Calculated properties

Crystal  Symmetry  Method  Atomic volume [A^3/atom]  experiment
Sr4Cu2O7  P21/c  r2SCAN+U  13.9  -
In2Li2NbRh2Ta  R3m  r2SCAN meta-GGA  15.7  -
PbPtSe3  Pnma  r2SCAN+rVV10  23.4  -
SrNiH3  P63/mmc  r2SCAN meta-GGA  11.0  -
CsLaNi4P4  P4/nmm  r2SCAN meta-GGA  18.6  -
Ag4PbNiO6  P312  r2SCAN+U  13.8  -
B4SZr3  P6_3/mmc  r2SCAN meta-GGA  12.0  -
YScPo2  P-3m1  r2SCAN meta-GGA  30.2  -
PSTaW  Pmm2  r2SCAN meta-GGA  15.0  -
calcium gallate  P2/m  r2SCAN meta-GGA  11.8  CaGa2O4 (P21/c): volume = 13.29 Å³/atom (diffraction)
B6NbScTi  P6_3/mmc  r2SCAN meta-GGA  9.2  -
Ca2FeO6Os  P2_1/c  r2SCANh  11.4  -